First-principles data

HfRe3S6Te2 (P3m1)
functional: rVV10
frequency of the lowest Γ-point optical mode (negative values denote imaginary frequencies): 12.27 1/cm

TeO3 (R-3c)
functional: r2SCAN+D3(BJ)
volume: 11 A^3/atom
measured: volume 11.27 Å³/atom (diffraction)

Ag4ZnCuAl2 (Cmmm)
functional: DFT-r2SCAN
bulk modulus B: 116 GPa

Sc2SiSe (R-3m)
functional: DFT-r2SCAN
in-plane ρλ product: 37.99 10⁻¹⁶ Ω m²
ρ0 × λ (∥ c): 52.19 10⁻¹⁶ Ω m²

delta-WN (P-6m2), +3.6% [1-100]/[11-20] shear strain
functional: r2SCAN+rVV10
electronic density of states near the Fermi level (within about 0.2 eV): 0.499 states/eV per atom
average Fermi velocity: 7.283 10⁵ m/s
energy relative to the unstrained structure: 10.55 meV/atom
shear stress τ: 9.014 GPa

Rh2PdAuNi4Ge4 (I4mm), -0.8% biaxial strain in the (001) plane
functional: DFT-r2SCAN
a-axis length: 5.051 angstrom
lattice constant c: 12.53 angstrom
crystallographic density Dx: 10.75 g/cm3
nearest-neighbor distance averaged over all atoms: 2.387 angstrom
distance from germanium to the closest atom in its first coordination shell: 2.339 angstrom
longest center-to-vertex distance in the Ge coordination polyhedron: 2.638 angstrom

Hf2VRh9 (P-3m1)
functional: HISS
calculated E_gap: 0.0 eV

NaAuI2 (P6_3/mmc)
functional: DFT-PBEsol
Voigt–Reuss–Hill shear modulus: 2.26 GPa
Young's modulus (Voigt–Reuss–Hill average): 6.32 GPa
elastic stiffness c11: 9.28 GPa
elastic stiffness c12: 6.04 GPa
elastic stiffness c13: 12.01 GPa